Compound, Space group, Case, Theory, Remark, Result, observed
ScTaO4, I41md, constrained to the GaTaO4 lattice, HLE17, -, calculated minimum direct band gap 3.780 eV, -
TiLi, P4/nmm, -, PET-MAD-S 1.6 (machine-learned potential), -, lowest zone-center optical phonon frequency (negative if imaginary) 152.6 cm-1, -
NaIrTe2, P63/mmc, +1.5% (0001) biaxial strain, HSE06, without LO-TO splitting, highest optical phonon frequency at Γ 182 cm-1, -
SrSn2Bi, P4/mmm, -, PET-MAD-S 1.6 (machine-learned potential), -, incompressibility 42 GPa, -
LuZr2N3, P-3m1, -, r2SCAN, without LO-TO splitting, highest optical phonon frequency at Γ 527 cm-1, -
LaHfN2, R-3m, -, r2SCAN, -, calculated electronic band gap 0.00 eV, -
KLaTi2O6, C2/m, uniaxial strain ε = +1% along [010], r2SCAN, -, "elastic strain energy 0.817 meV/atom; uniaxial stress (+ tensile, − compressive) 1.542 GPa", -
SnGe, R-3m, at 2 GPa, r2SCAN, -, change in cell volume -3.567 %, -
Cs2Cd2SnTe4, C2/m, -, r2SCAN, -, lowest zone-center optical phonon frequency (negative if imaginary) 18.34 cm-1; direction-averaged optical dielectric constant 7.043; orientationally averaged refractive index in the long-wavelength limit 2.654, -
YScO3, Imma, -, MACE-MPA-0 (machine-learned potential), -, lowest zone-center optical phonon frequency (negative if imaginary) -104.7 cm-1, -
Pb3CdSe2Te2, R3m, -, LDA, -, calculated electronic band gap 0.37 eV, -
Ca3Bi2, P-3m1, -, HSE06, doubtful: it relaxed to a cell whose proportions differ from the given one's by over 8%, calculated minimum direct band gap 1.029 eV, -
CaPr2S3, P-3m1, on the lattice of CaLu2S3, PBEsol+SOC, -, N(E) within ~0.2 eV of E_F 2.023 states/eV per atom; maximum spin magnetic moment on a single atom 1.883 μ_B; largest orbital moment magnitude on any atom 1.570 μ_B, -
GaAl2As3, I-4m2, 1 GPa, PBEsol, -, atomic volume 22.7 Å^3/atom, -
LaRu2SiAs, I4mm, +0.5% (001) biaxial strain, HSE06, -, N(E) within ~0.2 eV of E_F 0.325 states/eV per atom, -
MgZn2O3, I-4m2, -, DD-RSH-CAM, -, calculated electronic band gap 4.68 eV, "MgZn2O3 (alloy, P63mc): band gap = 3.99 eV (film, optical transmission)"
FeB4, Pnnm, -, revTPSS, -, N(E) within ~0.4 eV of E_F 0.350 states/eV per atom, -
MgHgF4, P4/mmm, -, HSE06+BSE, -, E_b^exc of the direct-exciton ground state 1.233 eV; reflectance (589 nm) 6.767 %; index of refraction at 589 nm 1.703, -
HfW2O8, P-3m1, -, r²SCAN+D3(BJ), -, lowest zone-center optical phonon frequency (negative if imaginary) 29.45 cm-1, -
Sc3RuRh2Ga3, P-62m, -, v2-sregTM, -, calculated electronic band gap 0.00 eV, -
RbKSeS, P3m1, -, PBEsol, -, "lowest zone-center optical phonon frequency (negative if imaginary) 79.02 cm-1; direction-averaged optical dielectric constant 3.512; Tr(κ_L)/3 at room temperature 0.783 W m⁻¹ K⁻¹; κ_ph(300 K) perpendicular to the c axis 0.878 W m⁻¹ K⁻¹; lattice thermal conductivity in the c direction at room temperature 0.594 W m⁻¹ K⁻¹; isotopically pure lattice thermal conductivity κ_pure at room temperature, averaged over x, y and z 0.786 W m⁻¹ K⁻¹", -
stannite Cu2CdSiTe4, -, -, GW (G0W0 from HSE06), -, calculated electronic band gap 1.24 eV, -
SnMoS3Te, P3m1, 4 GPa, optB88-vdW, -, atomic volume 21.7 Å^3/atom, -
Cd3Hg2S5, R3m, -, PBEsol, -, atomic volume 25.0 Å^3/atom, -